First-principles data

Task: estimate the v2-sregTM result for Ba2RuFeO6 (space group Fm-3m) (+0.75% uniaxial strain along [111]).
Answer: net spin moment 0.77 Bohr magnetons per atom

Q: What does r2SCAN+rVV10 give for tetragonal RuPtNi2Ge2 (space group #99)?
A: The net spin moment is 0.20 Bohr magnetons per atom.

Q: What does r2SCAN give for cubic UFe2In (space group #225) (remark: doubtful)?
A: The net spin moment is 0.58 Bohr magnetons per atom.

Task: estimate the r2SCAN result for trigonal Ba3MnSb2O6 (space group #164) (under an applied pressure of 6 GPa).
Answer: net spin moment 0.37 Bohr magnetons per atom

Q: What does PBEsol+SOC give for trigonal Ni2Cu (space group #164)?
A: The net spin moment is 0.29 Bohr magnetons per atom.

Task: estimate the HISS result for FeCl2 (space group P21) (remark: not the ground state).
Answer: net spin moment 0.00 Bohr magnetons per atom
As measured, FeCl2 (R-3m) has a saturation moment per atom of 1.467 μB (single crystal, in a saturating field, 4.2 K, saturation magnetisation above the metamagnetic transition).

Task: estimate the PBEsol result for trigonal Fe6PtNi2 (space group #164).
Answer: net spin moment 1.91 Bohr magnetons per atom

Task: estimate the PBEsol+SOC result for tetragonal UCuP2 (space group #139) (biaxial ε∥ = +4.5%, (001) plane) (remark: doubtful).
Answer: net spin moment 0.17 Bohr magnetons per atom
As measured, unstrained UCuP2 (I4/mmm) has a saturation moment per atom of 0.245 μB (single crystal, magnetisation).

Q: What does PBEsol give for orthorhombic Cr3Fe3Ga2 (space group #47) (remark: doubtful)?
A: The net spin moment is 0.87 Bohr magnetons per atom.

Q: What does rSCAN give for Co3Ni (space group P-6m2) (+0.5% biaxial strain in the (0001) plane)?
A: The net spin moment is 1.47 Bohr magnetons per atom.

Q: What does HSEsol give for HfVSe3Te (space group Pm) (spins ferromagnetic)?
A: The net spin moment is 0.24 Bohr magnetons per atom.

Q: What does TASK give for orthorhombic Mn2CoPb3 (space group #65) (using the Mn2CoSn3 cell parameters)?
A: The net spin moment is 1.40 Bohr magnetons per atom.